First-principles data

Compound & Symmetry & Case & Method & Remark & Result & experiment \\
\hline
GeSi5 & Imm2 & (100) surface, 7.8 Å film, hydrogen-capped & SCAN & - & electron affinity (EA) 3.46 eV & - \\
corundum-type In2O3 & R-3c & (0001) surface, 4.9 Å film & PBE & - & IP 5.58 eV & In2O3 (Ia-3): ionisation energy 8.15 eV \\
orthorhombic TiSi (titanium monosilicide) & No. 65 & - & WC & doubtful: it includes the strain energy of another functional's geometry & ΔEf -0.59 eV atom⁻¹ & TiSi (Pnma): formation enthalpy -145 kJ/mol (direct reaction calorimetry) \\
C14 YOs₂ & No. 194 & Sc-on-Y substitution (Sc_Y), 8.33% Sc doping & PBEsol & - & DOS within ~0.4 eV of EF 0.926 states/eV per atom & - \\
AuSn & Cmcm & neutral Au vacancy, under -1.5% of biaxial strain in the (11-20) plane, 32-atom cell, Sn-rich & r2SCAN & doubtful: it includes the strain energy of another functional's geometry & defect formation energy 0.00 eV & - \\
cubic dimagnesium stannide & - & - & SevenNet-l3i5 (machine-learned potential) & - & average volume per atom 26.4 Å³ per atom & volume 25.73 Å³/atom (diffraction) \\
orthorhombic Co₃Pd & No. 44 & - & PBEsol & - & ΔEf 0.08 eV atom⁻¹ & - \\
MgCu2TiO4 & C2/m & (010) surface, 4.6 Å film & MACE-MPA-0 (machine-learned potential) & - & surface energy per unit area 1.07 J/m2 & - \\
rhombohedral AlInO₃ & No. 161 & - & PBEsol+D3 & - & ΔEf -2.38 eV atom⁻¹ & - \\
monoclinic ScInSi₂O₇ & No. 5 & - & PBE0 & - & theoretical VBM–CBM gap 6.23 eV & - \\
tetragonal RuIr & No. 123 & neutral Ru-on-Ir antisite (Ru_Ir), 32 atoms per supercell & PBE & - & DOS within ~0.4 eV of EF 0.971 states/eV per atom & - \\
monoclinic SnMoS₄ & No. 8 & freestanding sheet, 1-layer slab & PBE+D3(BJ) & - & WF 5.87 eV & - \\
hexagonal LaPd₂Zn(10-10) slab & No. 194 & d_slab = 3.8 Å & r2SCAN & doubtful: it includes the strain energy of another functional's geometry & surface energy per unit area 1.44 J/m2 & - \\
Si3GeSn2 & Cm & (010) surface, 8.2 Å film, hydrogen-capped & PBE & - & centre-to-centre vertical distance between the film's highest and lowest atoms other than hydrogen 6.489 Å; shortest distance between non-H atoms 2.357 Å & - \\
anti-ReO3 cuprous nitride & - & - & r2SCAN & - & theoretical largest eigenvalue gap in the neighborhood of the Fermi level 0.267 eV; theoretical HOMO-LUMO energy gap ΔEHL 0.267 eV & optical gap 1.92 eV (anti-ReO3, UV-vis absorption) \\
orthorhombic HgZn₂Se₃ & No. 44 & - & PBE+D3(BJ) & - & theoretical Eg (direct) 0.377 eV & - \\
rhombohedral ordered InSe₀.₅S₀.₅ & No. 160 & freestanding sheet, 4-layer stack & PBE+D3(BJ) & - & nearest-neighbor distance averaged over all atoms 2.593 Å; separation of the outermost nuclei along the surface normal 29.80 Å; mean layer spacing 8.175 Å & - \\
L10 NiZn(110) slab & - & d_slab = 7.7 Å & PBEsol & - & WF 4.58 eV & - \\
tetragonal barium iron arsenide & No. 139 & Co-on-Fe substitution (Co_Fe), 10% Co doping & vdW-DF-cx & - & DOS within ~0.4 eV of EF 0.750 states/eV per atom & - \\
orthorhombic MoReS₂Te₂ & No. 44 & - & PBE & - & unit-cell parameter a 7.067 Å; unit cell dimension b 7.366 Å; c-axis length 10.33 Å & - \\
WC-type molybdenum monocarbide(11-20) slab & - & d_slab = 8.8 Å & LDA & - & surface energy per unit area 4.04 J/m2 & - \\
Ge5Sn & P3m1 & (11-20) surface, 8.2 Å film, hydrogen-capped & PBEsol & - & surface formation energy with respect to the bulk and H₂ molecules 0.347 J/m2 & - \\
Cs2TeCl6 & Fm-3m & - & LDA & - & theoretical largest eigenvalue gap in the neighborhood of the Fermi level 2.304 eV; theoretical HOMO-LUMO energy gap ΔEHL 2.304 eV & optical gap 3.15 eV (powder, 300 K, UV-vis absorption) \\
orthorhombic AgCrTiS₄ & No. 74 & - & r2SCAN & doubtful: the gap is so narrow that the bands may be crossed or inverted & theoretical VBM–CBM gap 0.04 eV & - \\